First-principles data

At the HSE06, as a correction to r²SCAN level, a (11-20)-oriented Ag3NSeO3 surface in R3c shows an electron affinity by HSE06 of 3.96 eV and an ionisation energy by HSE06 at the most stable face of 6.00 eV.

At the HSE06, as a correction to r²SCAN level, the (010) surface of Tb(SeO3)Cl in Pnma (remark: about 0.4 eV more on a face of like energy; 4f levels left out) shows an electron affinity by HSE06 of 2.21 eV and an ionisation energy by HSE06 of 8.36 eV.

At the HSE06, with the vacuum from r²SCAN level, a (001)-oriented Ra3Er2O5Cl2 surface in I4/mmm (remark: 4f levels left out) shows an electron affinity by HSE06 of 0.98 eV and an ionisation energy by HSE06 at the most stable face of 6.24 eV.

At the HSE06, as a correction to r²SCAN+U level, a (10-14)-oriented NiGe(BO3)2 surface in R-3 shows an electron affinity by HSE06 of 3.37 eV and an ionisation energy by HSE06 of 9.09 eV.

At the HSE06, as a correction to r²SCAN level, a (011)-oriented gamma-TeO2 surface (remark: about 0.6 eV less on a face of like energy) shows an electron affinity by HSE06 of 2.63 eV and an ionisation energy by HSE06 of 6.88 eV.

According to HSE06, as a correction to r²SCAN, the (013) surface of BaNd2CoO5 in Immm (remark: from the mean of two faces 0.4 eV apart; about 0.4 eV less on a face of like energy; 4f levels left out) has an electron affinity by HSE06 of 1.64 eV and an ionisation energy by HSE06 of 4.62 eV.

At the HSE06, as a correction to r²SCAN level, a (10-14)-oriented calcite-type InBO3 surface shows an electron affinity by HSE06 of 3.75 eV and an ionisation energy by HSE06 of 8.46 eV.

According to HSE06, as a correction to r²SCAN, a (110)-oriented LiGaSi2O6 clinopyroxene surface in C2/c has an electron affinity by HSE06 of 2.78 eV and an ionisation energy by HSE06 at the most stable face of 9.26 eV.

At the HSE06, as a correction to r²SCAN level, the (100) surface of β-Ga2O3 in C2/m shows an electron affinity by HSE06 of 3.89 eV and an ionisation energy by HSE06 of 8.06 eV. In experiments on it, the electron affinity is 4 eV (single crystal, (100) face, photoemission spectroscopy).

According to HSE06, as a correction to r²SCAN, a (001)-oriented Li2CaGeO4 surface in I-42m has an electron affinity by HSE06 of -0.05 eV and an ionisation energy by HSE06 at the most stable face of 6.16 eV.

At the HSE06, as a correction to r²SCAN level, a (111)-oriented LaYO3 surface in Ibca shows an electron affinity by HSE06 of 0.98 eV and an ionisation energy by HSE06 of 6.22 eV.

According to HSE06, as a correction to r²SCAN, a (010)-oriented Hg2OBr2 surface in P-1 has an electron affinity by HSE06 of 4.58 eV and an ionisation energy by HSE06 at the most stable face of 7.85 eV.

At the HSE06, as a correction to r²SCAN level, a (110)-oriented Sm3GaO6 surface in Cmc21 (remark: 4f levels left out) shows an electron affinity by HSE06 of 0.69 eV and an ionisation energy by HSE06 at the most stable face of 6.03 eV.

According to HSE06, as a correction to r²SCAN, a (010)-oriented Cs2PtAs2 surface in Cmcm has an electron affinity by HSE06 of 0.59 eV and an ionisation energy by HSE06 at the most stable face of 2.15 eV.

According to HSE06, as a correction to r²SCAN, the (100) surface of YVO4 in I41/amd has an electron affinity by HSE06 of 4.11 eV and an ionisation energy by HSE06 of 8.70 eV.

At the HSE06, as a correction to r²SCAN level, a (01-12)-oriented Ba2SrTeO6 surface in R-3 (remark: from the mean of two faces 0.8 eV apart; about 1.3 eV less on a face of like energy) shows an electron affinity by HSE06 of 0.19 eV and an ionisation energy by HSE06 of 5.57 eV.